Computed values

trigonal iron silicide Fe2Si (P-3m1), +2.25% [0001]/[11-20] shear strain; CHGNet 0.3.0 (machine-learned potential); energy difference ΔE with respect to the unstrained lattice: 0.431 meV/atom; shear stress σ_s: 0.551 GPa
rhombohedral MgZnSSe (R3m); PBEsol; calculated E_g^dir: 1.866 eV
NiP2O6 (C2/m), on the lattice of NiV2O6; r2SCAN (remark: doubtful: it relaxed to a cell whose proportions differ from the given one's by over 8%); softest optical mode frequency at q = 0 (negative if unstable): -256.3 cm⁻¹
triclinic MnGa2S2Se2 (P1); SevenNet-l3i5 (machine-learned potential); shear modulus (VRH average): 17.64 GPa; Young's modulus E in the Hill approximation: 45.82 GPa; VRH Poisson's ratio: 0.299; polycrystalline longitudinal sound velocity: 3.871 km/s; polycrystalline shear wave velocity: 2.074 km/s; θ_D from elastic constants: 238.8 K
orthorhombic NbAu intermetallic (Pmma), with the lattice vectors of NbPt; r2SCAN; density of electronic states g(E) within roughly 0.2 eV on either side of the Fermi level: 0.646 states/eV per atom
rhombohedral calcium lanthanum niobium oxide Ca2LaNbO6 (R3), (0001)-plane biaxial strain: +1%; r2SCAN; average volume per atom: 15 Å³ per atom
monoclinic CsRbCdZn2O4 (Cm); r2SCAN; effective mass of electrons: 0.34 m_e
tetragonal BaSiN2 (I-42d); WC; effective mass of electrons: 0.70 m_e
hexagonal ZrCuSn intermetallic (P63/mmc); HSE06; density of electronic states g(E) within roughly 0.2 eV on either side of the Fermi level: 0.340 states/eV per atom
tetragonal TiPdAl5 intermetallic (P4/mmm); SevenNet-0 (machine-learned potential); elastic stiffness coefficient c44: 26.36 GPa; VRH Poisson's ratio: 0.393; polycrystalline longitudinal sound velocity: 5.783 km/s; polycrystalline shear wave velocity: 2.432 km/s; θ_D from elastic constants: 322.0 K
tetragonal KHF2; PBEsol; heat of formation: -2.3 eV/atom [measured: formation enthalpy = -927.8 kJ/mol (298.15 K, evaluated thermochemical table)]
tetragonal Sc4Zr intermetallic (I4/m); rev-vdW-DF2; density of electronic states g(E) within roughly 0.2 eV on either side of the Fermi level: 1.419 states/eV per atom
rhombohedral barium tantalum phosphide BaTaP2 (R-3m); PET-OMat-S (machine-learned potential); incompressibility: 84 GPa
GaVO4 (I-4); SCAN (remark: doubtful: it includes the strain energy of another functional's geometry); heat of formation: -2.3 eV/atom
rhombohedral tantalum vanadium nitride TaV2N3 (R32); MS-B86bl; heat of formation: -1.1 eV/atom
trigonal zinc cadmium selenide ZnCd2Se3 (P3m1), uniaxially strained by -3% along [0001]; PBEsol; average volume per atom: 26 Å³ per atom